Calculated properties

Q: What does LDA give for hexagonal BGaNP [No. 187]?
A: The reciprocal of the direction-averaged inverse hole effective mass is 0.207 mₑ.

Q: What does PET-OMat-S (machine-learned potential) give for SrEuAl8 [Cmmm]?
A: The heat of formation is -0.3 eV per atom.

In the lab, O2Ti (P42/mnm) shows a volume of 10.41 Å³/atom (diffraction).
Q: What does PBE give for cubic O2Ti [No. 227]?
A: The volume per atom is 25 Å^3/atom.

In the lab, OsSb2 (Pnnm) shows a volume of 21.26 Å³/atom (diffraction).
Q: What does PBEsol give for orthorhombic OsSb2 [No. 58]?
A: The volume per atom is 21 Å^3/atom.

Task: estimate the RPBE result for tetragonal InN2Y [No. 123].
Answer: heat of formation -0.7 eV per atom

Task: estimate the PBE result for TaS2 [P63mc] (on the lattice of TaSe2) (remark: doubtful).
Answer: electronic density of states near the Fermi level (within about 0.4 eV) 0.645 states/eV per atom

Experiment gives unstrained Cr2MgO4 (Fd-3m) a volume of 10.32 Å³/atom (293 K, diffraction).
Q: What does rigid-ion Morse (force field) give for orthorhombic Cr2MgO4 [No. 36] (under uniaxial strain of +1% in the [001] direction)?
A: The volume per atom is 10 Å^3/atom.

Q: What does MACE-MPA-0 (machine-learned potential) give for cubic RbPbBr3 [Pm-3m]?
A: The volume per atom is 43 Å^3/atom.

In experiments on unstrained HfO2 (monoclinic, P21/c), the smallest direct gap is 5.61 eV (powder, 300 K, diffuse reflectance).
Q: What does GW (G0W0 from LDA) give for HfO2 [P42/nmc] (+2% biaxial strain in the (001) plane)?
A: The calculated minimum direct band gap is 6.251 eV.

Task: estimate the PBEsol result for Pb2TiZrO6 [Amm2].
Answer: volumetric mass density 8.015 g/cm³, average distance from each atom to its closest neighbor 2.039 angstrom, length of lattice vector a 4.019 angstrom, unit-cell parameter b 8.005 angstrom, c 8.365 angstrom and average distance from the Zr site to its 6 nearest neighbors 2.093 angstrom

Q: What does MACE-MPA-0 (machine-learned potential) give for ScAu2FeO4 [P-3m1] (remark: not the ground state; without LO-TO splitting)?
A: The highest phonon wavenumber at q = 0 (without LO–TO splitting) is 617 cm^-1.

Task: estimate the PBEsol result for monoclinic AlN4Sc2Y [No. 8] (remark: doubtful).
Answer: static dielectric constant 45

Q: What does SevenNet-l3i5 (machine-learned potential) give for monoclinic AuH4Li3O4 [No. 8]?
A: The Voigt–Reuss–Hill shear modulus is 18.49 GPa, the modulus of elasticity (Hill average) is 48.34 GPa, the isotropic Poisson ratio (VRH) is 0.308, the longitudinal wave velocity of the polycrystalline aggregate is 4.008 km/s, the transverse acoustic velocity v_T in polycrystalline form is 2.113 km/s and the elastic-constant Debye temperature T_D is 331.5 K.

Q: What does PET-MAD-S 1.6+D3(BJ) (machine-learned potential) give for orthorhombic ordered Sc0.75In0.25N [No. 47]?
A: The volume per atom is 11 Å^3/atom.

Q: What does PBE give for tetragonal Au2Ti [No. 139] (+1.6% biaxial strain parallel to (001), zero out-of-plane strain)?
A: The net magnetic moment μ is 0.1 μB/atom.

Task: estimate the PBEsol result for a two-dimensional crystal of BrOY.
Answer: average distance from each atom to its closest neighbor 2.517 angstrom, separation of the outermost nuclei along the surface normal 5.545 angstrom, length of lattice vector a 3.789 angstrom and average distance from the Y site to its 4 nearest neighbors 2.204 angstrom

Task: estimate the PBE result for tetragonal Cu2MnPtS4 [No. 121] (remark: doubtful).
Answer: volume per atom 19 Å^3/atom

Q: What does PBE give for monoclinic O6PtSeSr2 [No. 12] (remark: doubtful: it includes the strain energy of another functional's geometry)?
A: The heat of formation is -1.5 eV per atom.

Task: estimate the GFN1-xTB (tight binding) result for trigonal ordered MoS0.5Se1.5 [No. 156] (remark: doubtful: it relaxed to a cell whose proportions differ from the given one's by over 8%).
Answer: volume per atom 20 Å^3/atom

As measured, SnO2 (tetragonal, P42/mnm) has a band gap of 3.6 eV.
Task: estimate the HSE06@PBE result for SnO2 [P42/nmc].
Answer: calculated minimum direct band gap 2.621 eV

Q: What does PBE+D3(BJ) give for orthorhombic ordered W0.75Mo0.25S2 [No. 44] (biaxial ε_∥ = -2%, (010) plane)?
A: The volume per atom is 17 Å^3/atom.

Task: estimate the LDA result for trigonal BiI3 [No. 147] (biaxial ε_∥ = +2.4%, (0001) plane).
Answer: CBM effective mass 0.55 mₑ

Q: What does PBEsol give for cubic ordered Ba0.75Ca0.25 [No. 221]?
A: The relative energy vs. the P63/mmc polymorph is 1.20 meV atom⁻¹.

Q: What does PBE give for cubic LiNaO8V4 [No. 216]?
A: The net magnetic moment μ is 0.4 μB/atom.